CsNiBr3 (P63/mmc): calculated and measured properties

### Lattice constant a
| source | value | notes |
|---|---|---|
| DFT-r2SCAN | 7.574 Å | calculated |
| DFT-HSE06 | 7.667 Å | calculated |
| expt. | 7.5 Å | hexagonal, cell with c = 6.24 A |
| expt. | 7.431 Å | 100 K, diffraction |

### Lattice constant c
| source | value | notes |
|---|---|---|
| DFT-r2SCAN | 6.267 Å | calculated |
| DFT-HSE06 | 6.339 Å | calculated |
| expt. | 6.202 Å | 100 K, diffraction |
| expt. | 6.24 Å | hexagonal, cell with a = 7.50 A |
| expt. | 12.48 Å | hexagonal, doubled cell with a = 7.49 A |

### Curie-Weiss temperature
| source | value | notes |
|---|---|---|
| r2SCAN+U+rVV10 | -30 K | calculated |
| r2SCAN+rVV10 fit to orders | -40 K | calculated |
| expt. | -85 K | - |
| expt. | -101 K | - |
| expt. | -95 K | - |